First-principles data

With DFT-HSE06, we obtain for the Ni-Fe compound NiFe in Pm-3m a calculated band gap of 0.00 eV.
With r2SCAN+rVV10, we obtain for FePS4 in C2/m (remark: doubtful: the gap is so narrow that the bands may be crossed or inverted) a calculated band gap of 0.10 eV.
With DFT-PBEsol, we obtain for TlVF6 in R-3 a calculated band gap of 2.14 eV.
Calculations on the Yb-Pd-Pt compound YbPd2Pt in P4/mmm (biaxial ε∥ = -0.8%, (001) plane) with DFT-HSE06 yield a calculated band gap of 0.00 eV.
With MS-B86bl, we obtain for lutetium copper oxide (LuCuO3) in R-3c a calculated band gap of 0.00 eV.
With PBEsol+DMFT, we obtain for the Ni-Cd compound Ni7Cd in Fm-3m (lattice parameters set to Ni7Zn values) a calculated band gap of 0.00 eV.
With HSE12s, we obtain for Ge4SeTe3 in Pm (uniaxial strain ε = -0.8% along [100]) a calculated band gap of 0.48 eV.
With vdW-DF-C09, we obtain for wolframite-type scandium tantalate (uniaxial strain ε = +2.4% along [010]) a calculated band gap of 4.01 eV.
With DFT-r2SCAN, we obtain for palladium platinum nickel germanide (PdPt2NiGe2) in P3m1 (ε = +3% along [1-100], all other strain components zero) a calculated band gap of 0.00 eV.
Calculations on C18H12N2O2 in C2 (under 6 GPa pressure) with HSE06+D3(BJ) yield a calculated band gap of 3.46 eV.
With DFT-PBEsol, we obtain for Sr2GeS4 in P2_1/m a calculated band gap of 2.18 eV.
Calculations on yttrium niobium sulfide (Y6NbS12) in R-3 with DFT-PBEsol yield a calculated band gap of 0.00 eV.
Calculations on fergusonite lanthanum niobate in C2/c with DFT-HSE06 yield a calculated band gap of 5.49 eV. As measured, LaNbO4 (C2/c) has a band gap of 4.35 eV (monoclinic fergusonite, powder, UV-vis diffuse reflectance).
Calculations on Ti2FeIr2CuGa2 in I-4 with optPBE-vdW yield a calculated band gap of 0.00 eV.
With r2SCAN+D3(BJ), we obtain for WHf2S4Se2 in P3m1 a calculated band gap of 0.00 eV.
Calculations on iridium tin selenide (IrSnSe4) in P2/m with r2SCAN+D3(BJ) yield a calculated band gap of 0.00 eV.
Calculations on the Ag-Al compound Ag3Al5 in Pmmm (lattice parameters set to Ag3Sn5 values) with vdW-DF3-opt2 yield a calculated band gap of 0.00 eV.
Calculations on CaY2Au2AgIn3 in Amm2 with DFT (LDA) yield a calculated band gap of 0.00 eV.
With r2SCANh, we obtain for lanthanum scandium indium oxide (La4Sc3InO12) in P-1 (lattice parameters set to La4InGa3O12 values) a calculated band gap of 5.74 eV.
Calculations on In2Ga3P4Sb in R3m with DFT-HSE06 yield a calculated band gap of 0.34 eV.
Calculations on lanthanum titanium iron germanide (LaTiFe2Ge2) in P-3m1 with BEEF-vdW yield a calculated band gap of 0.00 eV.
With DFT-HSE06, we obtain for the Co-Ag-Cu compound Co2AgCu in Cm a calculated band gap of 0.00 eV.
With DFT-HSE06, we obtain for LaCoZn6 in P4/mmm (remark: not the ground state) a calculated band gap of 0.00 eV.
Calculations on BaSr2Sc2O6 in I4/mmm with SCAN+rVV10 yield a calculated band gap of 2.25 eV.